Calculated properties

r²SCAN+D3(BJ) gives the strontium silver silicide SrAgSi3 (space group I4mm) (+2.4% biaxial strain in the (110) plane, other dimensions held) an electronic density of states near the Fermi level (within about 0.2 eV) of 0.220 states/eV per atom, an energy difference ΔE with respect to the unstrained lattice of 12.00 meV per atom and an average in-plane normal stress (+ tensile, − compressive) of 3.916 GPa. r2SCAN predicts that AsCaCdH (space group P63mc) has a mean atomic volume of 20.2 Å³/atom. r2SCAN gives the silver nickel phosphide AgNiP (space group F-43m) a ΔE_f of 0.08 eV atom⁻¹. HSE06 gives Be2Zn (space group Fd-3m) a lowest optical phonon frequency at Γ (imaginary shown as negative) of 167.1 cm-1. rigid-ion Morse (force field) predicts that the calcium zinc oxide Ca2ZnO3 (space group P21/m) has a lowest optical phonon frequency at Γ (imaginary shown as negative) of 75.39 cm-1. TASK predicts that the barium titanium platinum oxide Ba2TiPtO6 (space group Fm-3m) (remark: doubtful) has a direction-averaged hole mass m_h (harmonic mean) of 2.027 m_0. MACE-MPA-0+D3(BJ) (machine-learned potential) predicts that gamma-BrCu (at 1 GPa) has a mean atomic volume of 21.9 Å³/atom. In the lab, BrCu (F-43m) at ambient pressure shows a volume of 23.09 Å³/atom (diffraction). PBEsol gives the hafnium phosphide Hf4P (space group Pm-3m) a ΔE_f of -0.22 eV atom⁻¹.